formula & symmetry & case & functional & remark & result & measured \\
\hline
cubic CaSiO3 perovskite & Pm-3m & - & MACE-MPA-0+D3(BJ) (machine-learned potential) & - & mean atomic volume 9.2 Å3/atom & CaSiO3 (P-1): volume 13.26 Å³/atom (diffraction) \\
MgCu2Ga & P4/mmm & - & HISS & - & lowest zone-center optical phonon frequency (negative if imaginary) 83.84 cm^-1 & - \\
trigonal TaNbC & P31m, No. 157 & - & PBEsol & - & incompressibility 271 GPa & - \\
delafossite CuInO$_{2}$ & R$\bar{3}$m, No. 166 & - & HISS & - & calculated VBM–CBM gap 2.67 eV & - \\
Ti2NbIn & Fm-3m & - & PET-OMat-S (machine-learned potential) & - & incompressibility 121 GPa & - \\
ZnSiN2 & I-42d & at 4.5 GPa & SCAN & - & calculated smallest direct gap 3.949 eV & - \\
orthorhombic La$_{3}$In$_{2}$ & Immm, No. 71 & -2.4% isotropic strain within the (010) plane & HSEsol+SOC & - & calculated VBM–CBM gap 0.00 eV & - \\
WZrTa2Ge2 & I4mm & - & r²SCAN-L & - & density of states within about 0.2 eV of the Fermi energy 0.551 states/eV per atom & - \\
L12 MnNi$_{3}$ & - & under uniaxial strain of -2% in the [001] direction & HSE06 & - & lowest zone-center optical phonon frequency (negative if imaginary) 199.1 cm^-1 & - \\
tetragonal CaRuNiGa$_{2}$ & I$\bar{4}$m2, No. 119 & - & SevenNet-l3i5 (machine-learned potential) & - & incompressibility 85 GPa & - \\
orthorhombic Ru$_{2}$Ge & Immm, No. 71 & - & r²SCAN & - & density 10.58 g/cm^3; mean nearest-neighbour (NN) spacing 2.529 Å; unit-cell parameter a 2.877 Å; b-axis lattice constant 4.414 Å; cell length c 6.789 Å; average nearest-neighbor distance at the 6-coordinate Ge site 2.542 Å & - \\
GaAl2P3 & Imm2 & - & PET-OMAD-S (machine-learned potential) & - & directionally averaged lattice thermal conductivity κ$_{L}$ at 300 K 36.48 W/mK; isotopically pure lattice thermal conductivity κ$_{pure}$ at 300 K, averaged over x, y and z 37.21 W/mK & - \\
orthorhombic Cu$_{2}$CdGeS$_{2}$Te$_{2}$ & Fmm2, No. 42 & - & PBEsol & - & G$_{H}$ 23.13 GPa; Hill-averaged Young's modulus 61.84 GPa; Poisson's ratio ν$_{H}$ in the Hill approximation 0.337; longitudinal acoustic velocity (polycrystalline average) 4.094 km s⁻¹; isotropic aggregate V$_{S}$ 2.030 km s⁻¹; Debye characteristic temperature from elastic data 237.3 K & - \\
Co2Ni3Cu & P4/mmm & - & EAM (force field) & - & mean atomic volume 11.1 Å3/atom & - \\
BaSr7Ge16 & Pm & - & PET-OMat-S (machine-learned potential) & - & formation energy from the elements -0.48 eV/atom & - \\
Ga2Al3P3As2 & Imm2 & - & GFN1-xTB (tight binding) & without LO-TO splitting & maximum zone-center phonon frequency (no LO-TO splitting) 406 cm^-1 & - \\
LiVN2 & I-42d & - & HSE06 & - & Debye characteristic temperature from elastic data 613.1 K & - \\
tetragonal Mn$_{3}$NiAs & P$\bar{4}$m2, No. 115 & in the Mn$_{3}$PtAs lattice & PBEsol & - & mean nearest-neighbour (NN) spacing 2.422 Å; average nearest-neighbor distance at the 8-coordinate Ni site 2.611 Å & - \\
hexagonal Zr$_{3}$Ti$_{3}$Ge$_{2}$As & P$\bar{6}$2m, No. 189 & -1% isotropic strain within the (0001) plane & PBEsol & - & lowest zone-center optical phonon frequency (negative if imaginary) 141.3 cm^-1 & - \\
orthorhombic Sr$_{2}$CdAsSb & Cmc2$_{1}$, No. 36 & +1% isotropic strain within the (010) plane & PBEsol & - & mean atomic volume 30.7 Å3/atom & - \\
BeHgS2 & Pmc21 & - & PET-OMAD-S (machine-learned potential) & - & G$_{H}$ 31.45 GPa; Hill-averaged Young's modulus 82.57 GPa; Poisson's ratio ν$_{H}$ in the Hill approximation 0.313; longitudinal acoustic velocity (polycrystalline average) 4.382 km s⁻¹; isotropic aggregate V$_{S}$ 2.288 km s⁻¹; Debye characteristic temperature from elastic data 286.0 K & - \\
monoclinic Sn$_{3}$CSi$_{6}$ & Cm, No. 8 & - & r²SCAN & - & density 4.099 g/cm^3; mean nearest-neighbour (NN) spacing 2.258 Å; unit-cell parameter a 13.07 Å; b-axis lattice constant 3.942 Å; cell length c 9.662 Å; β (conventional cell) 119.1 ° & - \\
monoclinic In$_{3}$AlN$_{3}$Sb & Cm, No. 8 & - & r²SCAN & - & mean atomic volume 17.7 Å3/atom & - \\
rhombohedral PbMgSeTe & R3m, No. 160 & - & MVS & doubtful & electron effective mass 0.25 m_e & - \\